DFT results

PdSi6 [P21/m] | r2SCAN | energy of formation: -0.05 eV/atom
CuCrO2 [R-3m] | r²SCAN+U+rVV10 | energy of formation: -1.76 eV/atom; vs measured: formation enthalpy = -670.8 kJ/mol, or -1.738 eV/atom (delafossite 3R, powder, 298 K, third-law analysis of literature emf data with measured heat capacity)
monoclinic BiAsS3 [P21/c] | r²SCAN+rVV10 | energy of formation: -0.24 eV/atom
tetragonal ZnNiRuO4 [P4122] | r²SCAN+U | energy of formation: -1.38 eV/atom
rhombohedral RbScS2 [R-3m] | r²SCAN+rVV10 | energy of formation: -2.02 eV/atom
triclinic Cs2NiFeO4 [P-1] | r²SCAN+U | energy of formation: -1.47 eV/atom
hexagonal ScWP2 [P63mc] | r²SCAN+rVV10 | energy of formation: -0.94 eV/atom
Ag2Cd [Cmcm], no spin | r2SCAN | energy of formation: -0.06 eV/atom